DFT results

When Ti3Co3Si2Ge (P-6, No. 174) ((0001) plane strained biaxially by -1%) is calculated with DFT (PBE), the volume is 13.1 Å³ per atom.

We ran DFT (PBEsol) on CdZnO2 (P-4m2, No. 115) ((001) plane strained biaxially by -2.4%) and found that its lowest optical phonon at the zone centre (negative if imaginary) is 85.61 cm⁻¹.

We ran DFT (PBEsol) on InGaAl2O6 (R3) (remark: doubtful) and found that its hole mass (harmonic mean over directions) is 1.681 m_e.

When WGeSi (C2/m, No. 12) ((010) plane strained biaxially by -2.4%) is calculated with PET-OMAD-S (machine-learned potential), the energy relative to the unstrained cell is 23.77 meV/atom and the mean in-plane stress, positive in tension is -11.73 GPa.

We ran DFT (PBEsol) on Zr4PtZn (C2/m, No. 12) ((001) plane strained biaxially by +1%) and found that its volume is 19.8 Å³ per atom.

We ran WC on CdBe3SSe3 (R3m, No. 160) and found that its hole mass (harmonic mean over directions) is 0.460 m_e.

When Ba4Zr3SnO12 (P4/mmm, No. 123) is calculated with MACE-MPA-0 (machine-learned potential), the lowest optical phonon at the zone centre (negative if imaginary) is 55.93 cm⁻¹.

When SrAl2TiO6 (P4/mmm, No. 123) is calculated with DFT (PBEsol), the bulk modulus is 199 GPa.

When Pb4As2S5Te2 (R-3m, No. 166) is calculated with hybrid DFT (HSE06), the computed smallest direct gap is 0.579 eV.

We ran optB88-vdW on Hf2ZrSiO8 (P-4m2) and found that its computed smallest direct gap is 1.918 eV.

We ran DFT (PBEsol) on TiWAl6 (C2/m) and found that its formation energy is -0.29 eV per atom.

We ran DFT (PBE) on a 2D form of GeBi2Te4 and found that its ionization potential is 5.20 eV.

We ran EAM (force field) on η2-AlCu ((100) in-plane biaxial strain of +2.4%, no out-of-plane cell relaxation) and found that its energy relative to the unstrained cell is 16.31 meV/atom and its mean in-plane stress, positive in tension is 7.226 GPa.

When BaS2 (C2/c) is calculated with PET-OMAD-S+D3(BJ) (machine-learned potential), the volume is 27.2 Å³ per atom. Measurements on it find a volume of 29.04 Å³/atom (diffraction).

We ran DFT (r2SCAN) on MnVO4 (Cmmm, No. 65) and found that its density of states within about 0.2 eV of the Fermi level is 0.233 states/eV per atom, its spin polarisation near the Fermi level is 99.99 % and its largest spin moment on one atom is 2.709 μB.

When V2MoO6 (P2_1/c, No. 14) is calculated with PBE+U, the largest spin moment on one atom is 1.830 μB.